Task: estimate the r2SCAN result for B4 Co1 Rh1 Y2 (space group No. 11).
Answer: density ρ 6.63 g/cc, crystal binding energy relative to isolated atoms 6.02 eV atom⁻¹ and N(E<sub>F</sub>) 0.146 per eV per atom

Q: What does r2SCAN give for Cd1 In1 Mg2 (space group No. 139)?
A: The density ρ is 5.23 g/cc, the decomposition energy (negative if stable) is 5 meV per atom, the crystal binding energy relative to isolated atoms is 1.84 eV atom⁻¹ and the N(E<sub>F</sub>) is 0.34 per eV per atom.

Task: estimate the Boltzmann equation in r²SCAN result for Al1 P2 Rb1 Zn1 (space group No. 156) (temperature: 300).
Answer: isotropic average of the lattice thermal conductivity tensor at room temperature (Boltzmann transport, r2SCAN meta-GGA) 5.41 W/mK and Wigner coherence term as a fraction of the total lattice thermal conductivity at room temperature (r2SCAN, Boltzmann transport) 2 %

Task: estimate the r2SCAN result for Cu8 Ge6 Li15 (space group No. 166) (wavelength: 633, thickness: 10).
Answer: smallest eigenvalue of the plasma frequency tensor 3.66 eV, second-highest principal plasma energy divided by the highest 1, photon-energy span of the optically clear window above the lowest-lying plasmon mode 0.00 eV, reflectance at 633 nm 68 %, plasmonic FOM (−Re ε/Im ε) at 633 nm 1.28 and CIE L* 78

Q: What does DD-r²SCANH with spin-orbit coupling give for Be2SbI (space group I-42d)?
A: The calculated band gap E<sub>g</sub> is 2.46 eV.

Task: estimate the r2SCAN result for Al1 In1 Pt1 (space group No. 216).
Answer: density ρ 9.50 g/cc, decomposition energy (negative if stable) 107 meV per atom, crystal binding energy relative to isolated atoms 4.59 eV atom⁻¹ and N(E<sub>F</sub>) 0.37 per eV per atom

Task: estimate the r2SCAN result for Br1 Cl3 Nb2 O3 (space group No. 33).
Answer: volume per atom 24.9 Å3/atom

Q: What does r2SCAN give for Fe2P-type barium chloride (remark: without LO-TO splitting)?
A: The highest Γ-point phonon frequency is 220 cm⁻¹.

Q: What does r2SCAN give for Zr3NbC2N2 (space group R-3m)?
A: The photon-energy span of the optically clear window above the lowest-lying plasmon mode is 0.00 eV, the width of the energy window where the principal components of Re ε differ in sign is 0.00 eV, the CIELAB chroma is 41, the CIE L* is 70, the a* is 24 and the CIE b* is 34.

Q: What does DD-r²SCANH with spin-orbit coupling give for rubidium iodate (space group No. 9)?
A: The calculated band gap E<sub>g</sub> is 6.21 eV.
In the lab, RbIO3 (R3m) shows a band gap of 4.0 eV (powder).

Task: estimate the r2SCAN result for Be1 Pd1 Pt1 (space group No. 123).
Answer: density ρ 13.71 g/cc, decomposition energy (negative if stable) 33 meV per atom, crystal binding energy relative to isolated atoms 5.05 eV atom⁻¹ and N(E<sub>F</sub>) 0.42 per eV per atom

Q: What does r2SCAN give for Ba1 H1 N1 Sr1 (space group No. 160)?
A: The ion-clamped dielectric constant (r²SCAN) is 5.75.

Task: estimate the LDA result for MgS2 (space group R-3m).
Answer: TD-DFT optical penetration depth δ<sub>p</sub> at λ = 30.4 nm 376.2 nm, TD-DFT optical penetration depth δ<sub>p</sub> at λ = 58.4 nm 24.7 nm, R(30.4 nm) from TDDFT 0.16 %, R(58.4 nm) from TDDFT 6.7 % and ratio of the absorption depth at 30.4 nm to that at 58.4 nm 15.2

Task: estimate the r2SCAN result for Ba1 F5 I1 Pb2 (space group No. 129).
Answer: ΔE<sub>f</sub> -2.84 eV atom⁻¹

Task: estimate the PBEsol, harmonic result for Au2 In1 Pr1 (space group No. 225).
Answer: PBEsol frequency of the lowest zone-center optical mode (imaginary given as negative) 67 cm⁻¹, GGA-PBEsol frequency of the top Gamma-point phonon excluding the LO shift 128 cm⁻¹, PBEsol frequency of the softest cell-doubling mode (negative values denote imaginary modes) -8 cm⁻¹, largest imaginary phonon frequency (PBEsol, given as negative, 0 if none) -8 cm⁻¹ and ω<sub>max</sub> (PBEsol phonons) 144 cm⁻¹

Q: What does a calculation of effective masses (r²SCAN on HSE06's structure, without spin-orbit coupling) give for cadmium orthotellurate (space group No. 146)?
A: The effective hole mass m<sub>h</sub>* along the direction of smallest mass is 2.75 mₑ, the maximum eigenvalue of the hole effective-mass tensor is 5.13 mₑ, the vertical energy spacing from the valence band edge to the next band below is 0.15 eV, the minimum energy separation to the next conduction band for states near the CBM is 4.18 eV and the smallest separation ΔE<sub>min</sub> to the next band for near-edge hole states is 0.00 eV.

Q: What does at 0 K, r²SCAN give for Na<sub>2</sub>TiSi<sub>2</sub>O<sub>7</sub>·2H<sub>2</sub>O (space group No. 5)?
A: The maximum r<sub>ij</sub>^S is 19.23 pm/V, the max. n³r^S is 102.6 pm/V and the best-direction ratio of clamped n³r to the dielectric constant along the field is 9.17 pm/V.

Task: estimate the r²SCAN, from the optical spectrum result for Au1 Ga2 Mg6 (space group No. 174).
Answer: ħω_p (Drude) 5.15 eV

Task: estimate the r²SCAN+rVV10 result for I4 Tl2 Zn1 (space group No. 4).
Answer: volume per atom 38.7 Å3/atom
Measurements on it find a volume of 38.66 Å³/atom (diffraction).

Task: estimate the r2SCAN result for Bi1 Na1 O6 Sr3 (space group No. 167).
Answer: density ρ 5.84 g/cc, decomposition energy (negative if stable) -55 meV per atom and crystal binding energy relative to isolated atoms 4.68 eV atom⁻¹

Q: What does r2SCAN give for Hg2 Na1 Sr1 (space group No. 123)?
A: The ΔE<sub>f</sub> is -0.39 eV atom⁻¹.

Task: estimate the r2SCAN result for InNbS2 (space group R3m).
Answer: magnetic moment per atom 0.00 μ_B/atom

Task: estimate the r2SCAN result for nickel hydride (space group No. 194).
Answer: volume per atom 6.2 Å3/atom

Task: estimate the r2SCAN result for LaTaON2 (space group C2).
Answer: decomposition energy (negative if stable) 24 meV per atom

Q: What does r²SCAN+rVV10 give for Au1 O3 V1 (space group No. 12)?
A: The static dielectric constant is 10.5.

Task: estimate the r2SCAN result for Pt4Ge3As2Se3 (space group R3).
Answer: calculated band gap E<sub>g</sub> 0.62 eV

Task: estimate the r²SCAN with independent particles and HSE06's gap, at long wavelengths result for Mo1 O7 Te1 Zn2 (space group No. 4).
Answer: long-wavelength birefringence in the independent-particle approximation 0.025 and index of refraction n(λ → ∞) at the independent-particle level 2.00

Task: estimate the r2SCAN result for Bi1 Cd1 H1 Sr1 (space group No. 166).
Answer: volume per atom 26.4 Å3/atom

Task: estimate the r2SCAN result for C2 O5 Ti1 (space group No. 44).
Answer: electronic contribution to the dielectric constant 3.28

Task: estimate the r²SCAN, from the optical spectrum result for Ag1 Ca2 Pt1 (space group No. 225).
Answer: ħω_p (Drude) 5.35 eV

Task: estimate the r²SCAN with independent particles and HSE06's gap, at long wavelengths result for CaC4O4 (space group C2/m) (gap: HSE06, wavelength: 589, thickness: 500).
Answer: index of refraction n(λ → ∞) at the independent-particle level 1.81 and long-wavelength birefringence in the independent-particle approximation 0.500

Task: estimate the r2SCAN result for lead sulfide (space group No. 87).
Answer: ΔE<sub>f</sub> -0.63 eV atom⁻¹
Measurements on PbS (Fm-3m) find a formation enthalpy of -100.4 kJ/mol, or -0.5203 eV/atom (298 K).